Simulation summary

Ni (Fm-3m) by LDA → elastic tensor component C12 212.1 GPa, elastic tensor component C44 156.3 GPa, maximum atom-resolved spin moment 0.622 μ_B, Poisson's ratio (Voigt–Reuss–Hill average) 0.309, polycrystalline longitudinal sound velocity 6.509 km s⁻¹, aggregate shear-wave velocity V_S 3.422 km s⁻¹; vs experiment: C12 = 150.8 GPa (0 K), C44 = 124.7 GPa (cubic, single crystal, 298 K), ordered moment = 0.62 μB (for Ni, neutron scattering), Poisson's ratio = 0.3 (annealed), longitudinal speed of sound = 5.6 km/s (isotropic), transverse speed of sound = 3 km/s (approximate)